DFT results

We ran r²SCAN+U on GeMg35Mn4O40 [C2/m, no. 12] and found that its average volume per atom is 9.6 A^3/atom.
When the (01-12) surface plane of Al7GaLa7O24Pb [R3, no. 146] is calculated with r²SCAN (remark: may be polar), the surface formation energy is 1.61 J m⁻².
When SrCaZrTiN4 [P4mm] is calculated with HSEsol, the magnetic moment per atom is 0.00 μB per atom.
When CaLa2NiO6 [P21/c] is calculated with r²SCAN, the formation energy is -2.82 eV atom⁻¹.
When the (0001) surface plane of N6Nb5Pd2W2 [R3m, no. 160] is calculated with RPBE, the hydrogen adsorption energy calculated with the RPBE functional is -0.27 eV.
When Ag12Ge5Hg6PbS24 [P1, no. 1] is calculated with r²SCANh, the formation energy is -0.31 eV atom⁻¹.
When the (80-1) surface plane of Cu4Mg4NiO9 [C2/m, no. 12] is calculated with r²SCAN, the ionization potential is 4.87 eV.
When the (001) surface plane of C3Nb2Ta [I4/mmm, no. 139] is calculated with r²SCAN (remark: on the TaC side of (001), with the saddle 0.07 eV below the gas), the E_a(H2O(g) dissociative adsorption, r2SCAN) is 0.00 eV.
We ran r²SCAN+rVV10 on the (112) surface plane of ErNiZr [Pnma, no. 62] (treated as non-magnetic) and found that its E_vac − E_F is 3.66 eV.
We ran DD-r²SCANH with spin-orbit coupling on Tl2WO4 [P-3m1] and found that its energy by which the lowest direct gap exceeds the band gap with the DD-r2SCANH functional is 0.22 eV.
When Bi6O8S [R-3, no. 148] is calculated with r²SCAN, the magnetic moment per atom is 0.00 μB per atom.
We ran r²SCAN on AlLi3O2 [P-3m1, no. 164] and found that its magnetic moment per atom is 0.00 μB per atom.
We ran r²SCAN on the (311) surface of Ca6TiO8 [Fm-3m] and found that its surface formation energy is 1.38 J m⁻².
We ran r²SCAN on NiPd5 [P4/mmm, no. 123] and found that its modulus of rigidity is 65 GPa and its Young's modulus E is 175 GPa.
When Ga2S5Zn2 [P1, no. 1] is calculated with HSE06, the calculated bandgap is 2.80 eV.
We ran r²SCAN on ZnHfZrN3 [R3m] and found that its mass per unit volume is 8.64 g/cc, its ΔE vs. competing phases is 80 meV per atom, its cohesive energy E_c is 6.04 eV atom⁻¹ and its density of states at the Fermi level is 0.20 per eV per atom.
We ran r²SCAN+rVV10 on ZrBi2 [Pnma] and found that its formation energy is -0.36 eV atom⁻¹.
We ran r²SCAN+rVV10 on the (105) surface of Li7BiS2 [I4/mmm] and found that its surface formation energy is 0.57 J m⁻².
When the (001) surface plane of GeS14Sc2Zr5 [P-1, no. 2] is calculated with r²SCAN (remark: may be polar), the surface formation energy is 0.17 J m⁻².
We ran HSE06 on Y3Mg2AlSi2O12 [I41/acd] and found that its calculated bandgap is 5.67 eV.
When Pd5ZnI [P4/mmm] is calculated with r²SCAN, the average volume per atom is 17.6 A^3/atom.
In the lab, AlO4P (P3221) shows a volume of 12.88 Å³/atom (298 K, diffraction). We ran r²SCAN+U+rVV10 on AlO4P [P-1, no. 2] and found that its average volume per atom is 13.9 A^3/atom.
We ran HSE06 on Sc2FeSi [F-43m] and found that its calculated bandgap is 0.39 eV.
We ran r²SCAN+D4 on ClGaPtTe3 [P-3m1, no. 164] and found that its modulus of rigidity is 16 GPa and its Young's modulus E is 40 GPa.